Calculated properties

GeNbNi2 (space group #59)
functional: LDA
density of states within about 0.2 eV of the Fermi energy: 0.915 states/eV per atom

zirconium nitride (space group #194), uniaxial strain ε = -1% along [0001]
functional: PBEsol
density of states within about 0.2 eV of the Fermi energy: 0.250 states/eV per atom
strain energy per atom: 1.826 meV per atom
uniaxial stress (tension positive): -5.144 GPa

NbRu2Ta (space group #123), biaxially strained by +1.6% in the (001) plane, cell otherwise fixed
functional: PBE
density of states within about 0.2 eV of the Fermi energy: 0.908 states/eV per atom
average electron speed at the Fermi level: 3.696 10⁵ m/s

B4CrFe (space group #187), uniaxial strain ε = +1% along [1-100]
functional: LDA
density of states within about 0.2 eV of the Fermi energy: 0.480 states/eV per atom

BiSbTe3 (space group Immm)
functional: PBEsol
density of states within about 0.2 eV of the Fermi energy: 0.626 states/eV per atom

HfTi2NbN4 (space group Pmm2), at 6 GPa
functional: WC
density of states within about 0.2 eV of the Fermi energy: 0.389 states/eV per atom

CoNi2Si4Ti (space group #6)
functional: WC
density of states within about 0.2 eV of the Fermi energy: 0.565 states/eV per atom

C3Ta2Ti (space group #71), -0.5% (010) biaxial strain
functional: PBE
density of states within about 0.2 eV of the Fermi energy: 0.307 states/eV per atom
strain energy per atom: 1.283 meV per atom
avg. in-plane stress (+ = tension): -3.816 GPa

RuNiAl2 (space group P4/mmm), -1% uniaxial strain along [100]
functional: revPBE
density of states within about 0.2 eV of the Fermi energy: 0.347 states/eV per atom
average electron speed at the Fermi level: 5.335 10⁵ m/s

NdPbSn2 (space group #123)
functional: LDA
density of states within about 0.2 eV of the Fermi energy: 3.865 states/eV per atom
DOS spin polarization near EF: 86.71 %
highest spin moment of any atom: 3.376 Bohr magnetons

NbO4V (space group #65)
functional: PBEsol
density of states within about 0.2 eV of the Fermi energy: 0.572 states/eV per atom
highest spin moment of any atom: 1.486 Bohr magnetons
total energy with respect to the Pc structure: 17.31 meV per atom

SeTeW (space group #156)
functional: rev-vdW-DF2
remark: doubtful
density of states within about 0.2 eV of the Fermi energy: 0.288 states/eV per atom

LiDyPd4 (space group F-43m)
functional: PBEsol
density of states within about 0.2 eV of the Fermi energy: 3.252 states/eV per atom
DOS spin polarization near EF: -81.70 %
highest spin moment of any atom: 4.657 Bohr magnetons

MnO4Os (space group #65)
functional: RPBE
remark: doubtful: it relaxed to a cell whose proportions differ from the given one's by over 8%
density of states within about 0.2 eV of the Fermi energy: 0.483 states/eV per atom
DOS spin polarization near EF: 11.35 %
highest spin moment of any atom: 3.226 Bohr magnetons

MnNNb (space group #119)
functional: PBE
density of states within about 0.2 eV of the Fermi energy: 0.754 states/eV per atom
DOS spin polarization near EF: -29.21 %
highest spin moment of any atom: 2.861 Bohr magnetons

CaCu5-type Co5La, uniaxial strain ε = -1.5% along [1-100]
functional: LDA
density of states within about 0.2 eV of the Fermi energy: 1.710 states/eV per atom
DOS spin polarization near EF: -67.73 %
highest spin moment of any atom: 1.389 Bohr magnetons
experiment: unstrained Co5La (P6/mmm): ordered moment 1.76 μB (for Co, 293 K, time-of-flight neutron powder diffraction)

LiMg7 (space group #187), -1% (0001) biaxial strain
functional: PBEsol
density of states within about 0.2 eV of the Fermi energy: 0.389 states/eV per atom
strain energy per atom: 1.501 meV per atom
avg. in-plane stress (+ = tension): -0.842 GPa

Ag2Y (space group #139), sheared by +2.25% between the [110] and [001] axes
functional: PBE
density of states within about 0.2 eV of the Fermi energy: 0.428 states/eV per atom
average electron speed at the Fermi level: 5.563 10⁵ m/s
strain energy per atom: 0.940 meV per atom
τ_shear: 0.652 GPa

NbO2S2Ta (space group #8), +1.6% (100) biaxial strain
functional: PBE+D3(BJ)
density of states within about 0.2 eV of the Fermi energy: 0.430 states/eV per atom
strain energy per atom: 8.813 meV per atom
avg. in-plane stress (+ = tension): 5.602 GPa

Cu2NiSb (space group #225)
functional: r2SCAN+rVV10
density of states within about 0.2 eV of the Fermi energy: 0.335 states/eV per atom
average electron speed at the Fermi level: 7.186 10⁵ m/s

tungsten mononitride (space group #186)
functional: PBE
density of states within about 0.2 eV of the Fermi energy: 0.683 states/eV per atom
average electron speed at the Fermi level: 3.582 10⁵ m/s

Cl2ORu, 2D form, biaxially strained in plane by +1%
functional: PBEsol
density of states within about 0.2 eV of the Fermi energy: 0.271 states/eV per atom

face-centered cubic palladium
functional: r2SCAN
density of states within about 0.2 eV of the Fermi energy: 2.062 states/eV per atom
average electron speed at the Fermi level: 2.894 10⁵ m/s

zirconium diselenide (space group #194)
functional: GFN1-xTB (tight binding)
remark: doubtful: it relaxed to a cell whose proportions differ from the given one's by over 8%
density of states within about 0.2 eV of the Fermi energy: 0.356 states/eV per atom
total energy with respect to the Pca21 structure: 201.6 meV per atom